| formula | symmetry | case | expt. | method | theoretical energy gap [eV] |
|---|---|---|---|---|---|
| NiSiS₃ | C2/m | with the lattice vectors of PdSiS₃ | - | DFT-LDA | 0.47 |
| HfTiGe4 | Amm2 | -1.2% biaxial strain in the (001) plane | - | hybrid DFT (HSE06) | 0.00 |
| ZnS | P3m1 | - | ZnS (sphalerite, F-43m): band gap = 3.6 eV (at Γ) | LC-ωPBE | 8.38 |
| Pd₂In₃ | P3̄m1 | -2.4% (0001) biaxial strain, out-of-plane dimension fixed | - | HSE03 | 0.00 |
| Mg₂Cd₂HgTe₅ | Imm2 | (100) in-plane biaxial strain of +1.6% | - | DFT (PBEsol) | 0.82 |
| Hf2TiS2Se4 | P3m1 | -1.5% biaxial strain in the (0001) plane | - | r2SCAN+D3(BJ) | 0.00 |
| zircon-type ScVO4 | I41/amd | at 2 GPa | ScVO4 (I41/amd) at ambient pressure: optical gap = 3.49 eV (77 K, lowest band of the luminescence excitation spectrum) | HISS | 5.07 |
| Y₂SnS₄ | C2/m | - | - | hybrid DFT (HSE06) | 1.56 |
| fluorite-type SiO₂ | - | - | SiO2 (quartz, P3121): band gap = 9.0 eV (approximate) | MGGAC | 3.04 |
| IrPtNiSi3 | R3m | on the lattice of CoPtNiSi3 | - | r2SCAN+rVV10 | 0.00 |
| α-PbO₂ | - | +0.5% uniaxial strain parallel to [100] | unstrained PbO2 (β, P42/mnm): optical gap = 1.7 eV | HSE12+SOC | 0.83 |
| LaPt₄Zn | P6̄m2 | - | - | optB88-vdW | 0.00 |
| LaMnFeSi₂ | I4̄m2 | - | - | HSE03 | 0.00 |
| Ga₅N₄Sb | Imm2 | with the lattice vectors of Ga₅N₄As | - | TASK | 0.00 |
| ZrAlN₂ | I4₁/amd | with the lattice vectors of NbAlN₂ | - | r2SCAN+rVV10 | 0.00 |
| CaPb₂Br₅Cl | Cm | - | - | hybrid DFT (HSE06) | 4.31 |